We ran optB88-vdW on BiCuFN (P3m1) and found that its electron effective mass is 0.75 mₑ.
When defect chalcopyrite CdGa2Se4 (I-4) (-3% biaxial strain in the (001) plane) is calculated with rSCAN, the electron effective mass is 0.16 mₑ. In the lab, unstrained CdGa2Se4 (I-4) shows an electron mass of 0.14 m_e (single crystal, 13 K, analysis of measured exciton spectra).
We ran PBE on AlGaLi2O4 (C2/m) (+2% biaxial strain in the (001) plane) and found that its electron effective mass is 0.44 mₑ.
When Ba2CaHf3O9 (Cmmm) is calculated with r2SCAN, the electron effective mass is 0.49 mₑ.
We ran PBEsol on Al3In2N7Sc2 (Cm) (-1.5% biaxial strain in the (001) plane) (remark: doubtful: the cells may differ in a second way, such as a distortion that only some of them made, so their differences needn't come from the stated change) and found that its electron effective mass is 0.29 mₑ.
When Al2GaInSe6 (Cm) (-1.2% biaxial strain in the (001) plane) is calculated with PBE, the electron effective mass is 0.24 mₑ.
When O8Si2SnTi (I-4m2) is calculated with PBE, the electron effective mass is 0.49 mₑ.
We ran PBEsol on K2NiF4-type distrontium titanate (+2% biaxial strain in the (110) plane) (remark: doubtful) and found that its electron effective mass is 0.60 mₑ.
We ran RPBE on carborundum (P3m1) (at 1.5 GPa) and found that its electron effective mass is 0.35 mₑ. In the lab, SiC (α, P63mc) at ambient pressure shows an electron mass of 0.6 m_e (averaged effective mass).
We ran PBE+D3(BJ) on Ag4Cl3F (P4/mmm) (-0.5% biaxial strain in the (110) plane) and found that its electron effective mass is 0.29 mₑ.
When β-trimagnesium diarsenide (P-3m1) (-1% biaxial strain in the (10-10) plane) is calculated with revTPSS, the electron effective mass is 0.31 mₑ.
We ran PBE on AlInO3 (R-3c) and found that its electron effective mass is 0.27 mₑ.
When TaVS5 (P21/m) is calculated with PBEsol, the electron effective mass is 1.48 mₑ.
When SnGeSiS6 (Cc) (-1% biaxial strain in the (001) plane) is calculated with PBE, the electron effective mass is 0.56 mₑ.
When GdYO3 (P3m1) is calculated with PBEsol (remark: doubtful), the electron effective mass is 7.83 mₑ.
When Mg2N4SiSn (I-4) (+3% biaxial strain in the (100) plane, other dimensions held) is calculated with LDA, the electron effective mass is 0.24 mₑ.
When O4SiSn (P21/c) (+2.4% biaxial strain in the (001) plane, other dimensions held) is calculated with r2SCAN, the electron effective mass is 0.29 mₑ.
We ran r2SCAN+rVV10 on BaSrZr2O6 (P4/mmm) and found that its electron effective mass is 0.49 mₑ.
When yttrium orthotantalate (P-4m2) (at 4.5 GPa) is calculated with PBEsol (remark: doubtful), the electron effective mass is 0.64 mₑ.
When Al2As5In3 (I-4m2) (on the lattice of In3Al2P5) is calculated with PBEsol, the electron effective mass is 0.09 mₑ.
When yttrium trifluoride (Pm-3m) is calculated with PW91, the electron effective mass is 0.66 mₑ.
We ran PBEsol+D3 on KO3Br (R3m) (-3% biaxial strain in the (0001) plane) (remark: doubtful: it relaxed to a cell whose proportions differ from the given one's by over 8%) and found that its electron effective mass is 0.51 mₑ.
We ran WC+SOC on PbF2 (Fm-3m) (+2.4% biaxial strain in the (001) plane, other dimensions held) (remark: doubtful) and found that its electron effective mass is 0.77 mₑ.
When 2H-silver aluminum oxide (+1% biaxial strain in the (0001) plane) is calculated with PBE+D3(BJ), the electron effective mass is 0.46 mₑ.
We ran r2SCAN on ScNbO4 (Cmmm) (+4.5% shear strain between [001] and [100]) and found that its electron effective mass is 0.87 mₑ.
We ran PBE+D3(BJ) on In2SeS (P-6m2) and found that its electron effective mass is 0.10 mₑ.
We ran PBEsol on Hf2N2O (C2/c) (-1% biaxial strain in the (001) plane) and found that its electron effective mass is 0.68 mₑ.
When MgSnO2 (Imma) (-2.4% uniaxial strain along [010]) is calculated with PBE+D3(BJ), the electron effective mass is 0.30 mₑ.
We ran r2SCAN on O8Sc2TaV (I-4) and found that its electron effective mass is 3.41 mₑ.
When La2Y3LuO9 (Cm) is calculated with r2SCAN, the electron effective mass is 1.19 mₑ.
We ran PBE+D3(BJ) on AsIn7P6 (R3m) and found that its electron effective mass is 0.04 mₑ.
When AlGa2InO6 (P-3m1) (+0.75% biaxial strain in the (10-10) plane) is calculated with PBE, the electron effective mass is 0.23 mₑ.